Calculated properties

rVV10 gives BiGe<sub>2</sub>GaSe<sub>5</sub> (P3m1) a V/N of 25.1 Å^3/atom.
r2SCANh gives ZnSnSb2 (I-42d) (at 2 GPa) a calculated lowest direct band-gap energy E<sub>dir</sub> of 0.808 eV. Experiment gives ZnSnSb2 (chalcopyrite, I-42d) at ambient pressure a band gap of 0.4 eV (298 K).
DFT (PBE) gives alpha-sodium metavanadate (C2/c) (ε<sub>biax</sub> = +2% in the (001) plane) an a of 11.04 Å, a unit cell dimension b of 9.984 Å, a lattice constant c of 5.947 Å, a density of 2.646 g/cm³, a mean nearest-neighbour distance of 1.837 Å and a smallest first-neighbour distance of sodium of 2.400 Å. Experimentally, NaVO3 (C2/c) has a = 10.543, b = 9.458, c = 5.876 Å (powder XRD, on the paper's own axes). Experimentally, unstrained NaVO3 (α, monoclinic, C2/c) has a density of 2.91 g/cm³ (single crystal, calculated from measured cell, X-ray density).
GW (G₀W₀@PBE) gives InAlO3 (Imma) a calculated energy gap of 3.43 eV.
PBE+U gives V3Fe8CdO16 (Pmm2) a V/N of 11.7 Å^3/atom.
AM05 gives cubic tantalum carbide a density of states within about 0.2 eV of the Fermi energy of 0.315 states/eV per atom and an average Fermi velocity of 9.597 10⁵ m/s.
DFT (PBEsol) gives SnNiAg<sub>2</sub> (Pmm2) (ε<sub>biax</sub> = +3% in the (001) plane) a density of states within about 0.2 eV of the Fermi energy of 0.483 states/eV per atom, an elastic strain energy of 9.778 meV atom⁻¹ and an avg. in-plane stress (+ = tension) of 3.317 GPa.
DFT (PBE) predicts that PbGe<sub>2</sub>SiO<sub>8</sub> (C2) (uniaxially strained by +0.5% along [100]) has a V/N of 16.3 Å^3/atom.
PET-OMAD-S (machine-learned potential) gives Sc5In2N7 (Immm) (-1.6% uniaxial strain along [100]) an elastic strain energy of 3.333 meV atom⁻¹ and an applied uniaxial stress (σ > 0 for tension) of -5.855 GPa.
WC predicts that Tl3SbS3 (R3m) has a calculated energy gap of 1.12 eV. In experiments on Tl3SbS3 (R3m), the band gap is 1.48 eV (direct).
DFT-LDA gives FeVP<sub>2</sub>S<sub>6</sub> (C2) (ε<sub>biax</sub> = -1% in the (001) plane) (remark: doubtful: it includes the strain energy of another functional's geometry) an elastic strain energy of -10.31 meV atom⁻¹.
r2SCAN meta-GGA predicts that NbAg2 (I4/mmm) (at 9 GPa) has a density of states within about 0.2 eV of the Fermi energy of 0.631 states/eV per atom and an average Fermi velocity of 5.737 10⁵ m/s.